Computed values

TiNiGe2Si2 (space group C2) by PBEsol => a-axis length 4.839 Å, cell parameter along the b axis 8.049 Å, lattice parameter c 4.963 Å, ρ_calc 6.049 g/cm3, average nearest-neighbor distance 2.560 Å, conventional-cell β 119.0 deg
SeTe3W2 (space group #156), under an applied pressure of 4.5 GPa by PBE+D3(BJ) => a-axis length 3.383 Å, lattice parameter c 13.04 Å, ρ_calc 10.66 g/cm3, average nearest-neighbor distance 2.644 Å, minimum first-shell coordination distance d_min of W 2.537 Å, distance from tungsten to the furthest atom in its first coordination sphere 2.705 Å
Ba3LiO6V (space group #167) by PBE+U => a-axis length 10.17 Å, lattice parameter c 11.39 Å
GaGd (space group #63), (001)-plane biaxial strain: +1% by PBEsol => a-axis length 4.302 Å, cell parameter along the b axis 11.01 Å, lattice parameter c 4.051 Å, ρ_calc 7.858 g/cm3, average nearest-neighbor distance 2.816 Å, minimum first-shell coordination distance d_min of Gd 3.050 Å [experiment: GaGd (Cmcm): a = 4.339, b = 11.01, c = 4.106 Å (on the paper's own axes)]
AlIn4P2Sb3 (space group #44) by r²SCAN => a-axis length 4.379 Å, cell parameter along the b axis 4.409 Å, lattice parameter c 30.99 Å, ρ_calc 5.070 g/cm3, average nearest-neighbor distance 2.661 Å, minimum first-shell coordination distance d_min of Al 2.485 Å
ReS2Te2Zr (space group #187) by r²SCAN+D3(BJ) => a-axis length 3.413 Å, lattice parameter c 13.61 Å, ρ_calc 7.216 g/cm3, average nearest-neighbor distance 2.663 Å, minimum first-shell coordination distance d_min of S 2.418 Å, distance from sulfur to the furthest atom in its first coordination sphere 2.418 Å
tetrataenite (FeNi), [001] axis strained uniaxially by +2% by PBEsol => a-axis length 2.454 Å, lattice parameter c 3.595 Å, ρ_calc 8.782 g/cm3, average nearest-neighbor distance 2.454 Å, minimum first-shell coordination distance d_min of Ni 2.454 Å, distance from nickel to the furthest atom in its first coordination sphere 2.499 Å [experiment: unstrained FeNi (tetrataenite, P4/mmm): a = 2.533, c = 3.582 Å (X-ray diffraction), density = 8.28 g/cm³]
cuprite Cu2O, (111)-plane biaxial strain: +2% by PBE => a-axis length 4.308 Å, ρ_calc 5.954 g/cm3, average nearest-neighbor distance 1.864 Å, minimum first-shell coordination distance d_min of Cu 1.859 Å, distance from copper to the furthest atom in its first coordination sphere 1.869 Å, (111) out-of-plane strain -3.411 % [experiment: unstrained Cu2O (Pn-3m): a = 4.27 Å; unstrained Cu2O (cubic, Pn-3m): density = 6 g/cm³ (298 K)]
ClLuO3Ti (space group #12), (010)-plane biaxial strain: +1.6% by PBE => a-axis length 10.09 Å, cell parameter along the b axis 3.798 Å, lattice parameter c 9.774 Å, ρ_calc 5.651 g/cm3, average nearest-neighbor distance 2.087 Å, minimum first-shell coordination distance d_min of Lu 2.137 Å
As6GdIr4 (space group #15) by PBE+U => a-axis length 8.800 Å, cell parameter along the b axis 8.682 Å, lattice parameter c 11.07 Å, conventional-cell β 91.30 deg
Nb3MoCrN5 (space group P3m1), at 9 GPa by PBEsol => a-axis length 2.857 Å, lattice parameter c 13.79 Å, ρ_calc 8.461 g/cm3, average nearest-neighbor distance 2.137 Å, minimum first-shell coordination distance d_min of Cr 2.066 Å, distance from chromium to the furthest atom in its first coordination sphere 2.068 Å
C3NbTa2 (space group #187) by r²SCAN (remark: doubtful: the k-mesh, or the interpolation on it, may be too coarse) => a-axis length 3.711 Å, lattice parameter c 13.21 Å, average nearest-neighbor distance 2.143 Å, minimum first-shell coordination distance d_min of C 2.143 Å, distance from carbon to the furthest atom in its first coordination sphere 2.208 Å